rhombohedral Ga$_4$Al$_3$As$_7$ (space group R3m) by GGA-PBEsol (remark: without LO-TO splitting) -> maximum zone-center phonon frequency (no LO-TO splitting) 377 1/cm
trigonal Lu$_2$AlGaW$_2$O$_{12}$ (space group P$\bar{3}$) by GGA-PBEsol (remark: without LO-TO splitting) -> maximum zone-center phonon frequency (no LO-TO splitting) 915 1/cm
monoclinic Cu$_2$NiSiO$_4$ (space group P2/m), +1.6% uniaxial strain along [001] by MACE-MPA-0 (machine-learned potential) (remark: without LO-TO splitting) -> maximum zone-center phonon frequency (no LO-TO splitting) 697 1/cm
tetragonal MgCdO$_2$ (space group I$\bar{4}$2d) by PET-MAD-S 1.6 (machine-learned potential) (remark: without LO-TO splitting) -> maximum zone-center phonon frequency (no LO-TO splitting) 551 1/cm
orthorhombic Eu$_2$Bi$_3$ (space group Immm) by GGA-PBEsol (remark: without LO-TO splitting) -> maximum zone-center phonon frequency (no LO-TO splitting) 115 1/cm
3R-MoS2 (space group R3m), at 1 GPa by DFT-LDA (remark: without LO-TO splitting) -> maximum zone-center phonon frequency (no LO-TO splitting) 471 1/cm [experiment: MoS2 (P63/mmc) at ambient pressure: highest zone-centre phonon 470 cm⁻¹ (300 K, infrared reflectivity)]
2H-copper aluminum oxide (space group P6$_3$/mmc) by DFT-LDA (remark: without LO-TO splitting) -> maximum zone-center phonon frequency (no LO-TO splitting) 863 1/cm [experiment: CuAlO2 (rhombohedral delafossite, R-3m): highest zone-centre phonon 767.2 cm⁻¹ (Raman spectroscopy)]
Sr2OI2 (space group Ibam) by r2SCAN+D4 (remark: without LO-TO splitting) -> maximum zone-center phonon frequency (no LO-TO splitting) 454 1/cm
cubic Ru$_2$Si (space group Fm$\bar{3}$m), at 8 GPa by optB88-vdW (remark: without LO-TO splitting) -> maximum zone-center phonon frequency (no LO-TO splitting) 403 1/cm
InGa3Te2Se2 (space group R3m), -1% biaxial strain in the (0001) plane by rVV10 (remark: without LO-TO splitting) -> maximum zone-center phonon frequency (no LO-TO splitting) 269 1/cm
trigonal Ba$_3$Ti$_2$SnO$_9$ (space group P$\bar{3}$m1) by r2SCAN meta-GGA (remark: without LO-TO splitting) -> maximum zone-center phonon frequency (no LO-TO splitting) 746 1/cm
Sc2In3AlN6 (space group C2/m) by r2SCAN meta-GGA (remark: without LO-TO splitting) -> maximum zone-center phonon frequency (no LO-TO splitting) 647 1/cm
Cs3Ag3Sb2 (space group R-3m) by r2SCAN meta-GGA (remark: without LO-TO splitting) -> maximum zone-center phonon frequency (no LO-TO splitting) 194 1/cm
cubic AuInSn (space group F$\bar{4}$3m) by GGA-PBEsol (remark: without LO-TO splitting) -> maximum zone-center phonon frequency (no LO-TO splitting) 115 1/cm
Sc6N3S2O (space group C2/m) by r2SCAN meta-GGA (remark: without LO-TO splitting) -> maximum zone-center phonon frequency (no LO-TO splitting) 505 1/cm
tetragonal Rh$_2$PdSn (space group I4/mmm) by GGA-PBEsol (remark: without LO-TO splitting) -> maximum zone-center phonon frequency (no LO-TO splitting) 225 1/cm
tetragonal Ca$_3$Ga$_2$O$_6$ (space group I4/mmm), at 9 GPa by GGA-PBEsol (remark: without LO-TO splitting) -> maximum zone-center phonon frequency (no LO-TO splitting) 738 1/cm
orthorhombic Na$_4$CuNCl$_2$ (space group Immm) by PET-OMat-S (machine-learned potential) (remark: without LO-TO splitting) -> maximum zone-center phonon frequency (no LO-TO splitting) 686 1/cm
orthorhombic BaMg$_2$O$_3$ (space group Immm) by GGA-PBEsol (remark: without LO-TO splitting) -> maximum zone-center phonon frequency (no LO-TO splitting) 518 1/cm
orthorhombic WTi$_3$N$_4$ (space group Cmm2) by PET-OMat-S (machine-learned potential) (remark: without LO-TO splitting) -> maximum zone-center phonon frequency (no LO-TO splitting) 612 1/cm
trigonal ScAl$_3$N$_4$ (space group P3m1), +0.5% biaxial strain in the (0001) plane by GGA-PBEsol (remark: without LO-TO splitting) -> maximum zone-center phonon frequency (no LO-TO splitting) 790 1/cm
cubic AgBa$_2$ReO$_6$ (space group Fm$\bar{3}$m) by MACE-MPA-0+D3(BJ) (machine-learned potential) (remark: without LO-TO splitting) -> maximum zone-center phonon frequency (no LO-TO splitting) 761 1/cm
TaPt2Se4Te2 (space group C2/m) by rVV10 (remark: without LO-TO splitting) -> maximum zone-center phonon frequency (no LO-TO splitting) 189 1/cm
trigonal Zr$_3$TiIn$_2$C$_2$ (space group P3m1) by PET-MAD-S 1.6 (machine-learned potential) (remark: without LO-TO splitting) -> maximum zone-center phonon frequency (no LO-TO splitting) 558 1/cm
hexagonal LaIrSb (space group P6$_3$/mmc) by PET-OMat-S (machine-learned potential) (remark: without LO-TO splitting) -> maximum zone-center phonon frequency (no LO-TO splitting) 191 1/cm
tetragonal Rh$_2$ZnMg (space group P4/mmm) by GGA-PBEsol (remark: without LO-TO splitting) -> maximum zone-center phonon frequency (no LO-TO splitting) 311 1/cm
rhombohedral MgCd$_3$S$_2$Se$_2$ (space group R3m), +1% biaxial strain in the (0001) plane by PET-OMat-S (machine-learned potential) (remark: without LO-TO splitting) -> maximum zone-center phonon frequency (no LO-TO splitting) 273 1/cm
trigonal LaZrPd$_2$Ge$_2$ (space group P$\bar{3}$m1), on the lattice of LaZrNi2Ge2 by GGA-PBEsol (remark: without LO-TO splitting) -> maximum zone-center phonon frequency (no LO-TO splitting) 285 1/cm
ZnSiN2 (space group I-42d) by PET-MAD-S 1.6+D3(BJ) (machine-learned potential) (remark: without LO-TO splitting) -> maximum zone-center phonon frequency (no LO-TO splitting) 887 1/cm
tetragonal yttrium niobate by r2SCAN+D3(BJ) (remark: without LO-TO splitting) -> maximum zone-center phonon frequency (no LO-TO splitting) 804 1/cm [experiment: YNbO4 (M fergusonite (monoclinic), C2/c): highest zone-centre phonon 832 cm⁻¹ (Raman-active modes only, Raman spectroscopy)]
trigonal TiHfSSe$_3$ (space group P3m1) by rVV10 (remark: without LO-TO splitting) -> maximum zone-center phonon frequency (no LO-TO splitting) 305 1/cm
HfV2Al4 (space group I4/mmm), on the lattice of HfV2Ga4 by GGA-PBEsol (remark: without LO-TO splitting) -> maximum zone-center phonon frequency (no LO-TO splitting) 454 1/cm